Computed values

PET-OMat-S (machine-learned potential) predicts that SrAlInSnO$_{6}$ (space group R3) has a volume per atom of 14.9 Å³/atom.

PET-OMat-S (machine-learned potential) predicts that WAu$_{3}$ (space group P6$_{3}$/mmc) has a volume per atom of 17.4 Å³/atom.

PET-OMat-S (machine-learned potential) predicts that HfTaRh$_{6}$ (space group P4/mmm) has a volume per atom of 15.0 Å³/atom.

PBEsol+D3(BJ) predicts that AgCu$_{2}$InS$_{4}$ (space group I-42m) has a volume per atom of 19.4 Å³/atom.

Experiment gives unstrained TiS (P63/mmc) a volume of 15.18 Å³/atom (diffraction). r2SCAN+rVV10 predicts that NiAs-type TiS (-2.4% [1-100] uniaxial strain) has a volume per atom of 14.6 Å³/atom.

r2SCAN predicts that In$_{2}$AlP$_{2}$As (space group I-4m2) (biaxial ε$_{∥}$ = -1.6%, (001) plane) has a volume per atom of 24.3 Å³/atom.

PBEsol predicts that CuAuAg4 (space group C2/m) has a volume per atom of 15.9 Å³/atom.

vdW-DF3-opt2 gives TiMoSi$_{3}$C$_{5}$ (space group P3m1) a volume per atom of 11.4 Å³/atom.